Crystal & Symmetry & System & Method & Remark & Result & measured \\
\hline
GeSb₂SeTe₃ & R3m & nanosheet, 1 layer & rVV10 & - & calculated band gap 0.59 eV & - \\
Li₃Bi & - & thin film exposing the (0001) face, about 8 Å thick, with Ag for the outermost Li & HSE03 & - & work function 3.40 eV & - \\
GaP & - & thin film exposing the (110) face, about 8 Å thick & SCAN & - & ionization potential 5.64 eV & - \\
BeGeAs2 & R3m & Sb substituting for Ge, 1 in 7 & PBE & - & density of states within about 0.4 eV of the Fermi level 0.121 states/eV per atom & - \\
RuNiSi₄ & P4/mmm & - & PBE & - & density of states within about 0.2 eV of the Fermi level 0.355 states/eV per atom & - \\
BeO & P42/mnm & neutral O vacancy, 32-atom cell, O-rich & MACE-MPA-0 (machine-learned potential) & - & formation energy 8.66 eV & - \\
SnPtSe₄ & - & nanosheet & LDA & - & mean electron effective mass 0.44 electron masses & - \\
HgCdSe₂ & P3m1 & (112̄0) facet, 8.8 Å film & PBE+D4 & doubtful: it includes the strain energy of another functional's geometry & surface energy 0.32 J/m² & - \\
Ta3NbO10 & Pm & neutral O vacancy (site 7 of 10), 28-atom cell, from the pure elements & r2SCAN & - & formation energy 6.06 eV & - \\
La₂LuAlO₆ & C2/m & - & SevenNet-0 (machine-learned potential) & - & shear modulus (Hill average) 54.74 GPa; Young's modulus (Hill average) 146.9 GPa; highest zone-centre vibration of the computed cell 679.7 cm⁻¹; Poisson's ratio (Hill average) 0.342; longitudinal speed of sound in a polycrystal 5.559 km/s; transverse speed of sound in a polycrystal 2.723 km/s & - \\
CdHgTe₂ & P3m1 & (112̄0) facet, 6.9 Å film & PBEsol+D3(BJ) & - & electron affinity 3.62 eV & - \\
As₂Sb₂S₃Te₃ & C2/m & - & PBE & - & calculated band gap 0.38 eV & - \\
V₂RuCoSi₂ & Pmn2₁ & (100) facet, 7.4 Å film & RPBE & - & density of states within about 0.2 eV of the Fermi level 0.816 states/eV per atom & - \\
Nb₂CN & Imm2 & - & PBEsol & - & density of states within about 0.2 eV of the Fermi level 0.428 states/eV per atom & - \\
kesterite Cu2ZnSnSe4 & I-4 & Mn substituting for Cu (site 1 of 2), 1 in 8 & PBE & doubtful: the moment doesn't fit the electron count, so bands are partly filled on this k-mesh & net spin moment of the cell 4.446 μB; largest spin moment on one atom 4.120 μB & - \\
Rb₂ClI & P4/mmm & (110) facet, 11.7 Å film & r2SCAN & - & calculated band gap 4.28 eV & - \\
RbK₃Se₂Br₆Cl₆ & R3m & - & PBE+D3(BJ) & - & calculated band gap 1.89 eV & - \\
BaCa₂Sb₂ & P3̄m1 & V_Ca⁰, 30-atom cell & LDA & doubtful: the moment doesn't fit the electron count, so bands are partly filled on this k-mesh & net spin moment of the cell 1.647 μB; largest spin moment on one atom 0.108 μB & - \\
In₃GaP₄ & Amm2 & Fe_Ga, 1 in 4 & SevenNet-l3i5 (machine-learned potential) & - & substitution energy 1.09 eV & - \\
W₂S₃Te & Pmc2₁ & nanosheet, 1 layer & r2SCAN+rVV10 & - & mean electron effective mass 0.44 electron masses & - \\
AlBAsSb & R3m & neutral B-on-Al antisite, 28-atom cell, from the pure elements & vdW-DF-C09 & doubtful: it includes the strain energy of another functional's geometry & formation energy 1.34 eV & - \\
Al₆Sb₄AsP & P2 & Sn_Sb (site 1 of 2), 1 in 8 & PBE & doubtful & net spin moment of the cell 0.163 μB; largest spin moment on one atom 0.036 μB & - \\
ScCoSn & Fmmm & - & PBE & - & lattice constant a 5.490 Å; lattice constant b 8.630 Å; lattice constant c 9.128 Å & - \\
MgZnO2 & R-3m & neutral Li interstitial, 28-atom cell, from the pure elements & MACE-MPA-0+D3(BJ) (machine-learned potential) & - & formation energy 1.48 eV & - \\
Zr₃N₂ & R3̄c & C_N, 1 in 12 & PBEsol & - & substitution energy 2.29 eV & - \\
Al₃GaSb₂As₂ & Fmm2 & - & PET-OMat-S (machine-learned potential) & - & volume 26.8 Å³ per atom & - \\
wurtzite MgO & P6₃mc & (101̄0) facet, 5.7 Å film & r2SCAN & - & ionization potential 5.79 eV & MgO (Fm-3m): ionisation energy 6.7 eV (MIES) \\
C54-TiSi₂ & - & (001) facet, 4.3 Å film & WC & - & work function 3.98 eV & TiSi2 (Fddd): work function 4.53 eV (photoemission in ultrahigh vacuum) \\
Mg6As2PBr3 & R32 & - & TPSS & - & volume 25.8 Å³ per atom & - \\
Nb₆AsP₅ & Cm & Ti_Nb (site 4 of 6), 1 in 18 & PBE & - & substitution energy -0.18 eV & - \\
Co₂PtNi₃Si₆ & Pm & V_Ni⁰ (site 2 of 3), 24-atom cell & PBE & - & density of states within about 0.4 eV of the Fermi level 0.317 states/eV per atom & - \\
α-GeTe & - & Ga_Ge, 1 in 16 & r2SCAN & - & lattice constant a 4.176 Å; lattice constant c 11.06 Å; mean distance from the doped site to its 6 nearest neighbours 3.038 Å; change in volume per atom -0.622 % & - \\